Calculated properties

Within r2SCAN+rVV10, rhombohedral BiFeO3 [#161] is found to have a bulk elastic modulus of 122 GPa. When it is measured, the bulk modulus is 100 GPa (powder, synchrotron XRD in a diamond anvil cell at room temperature).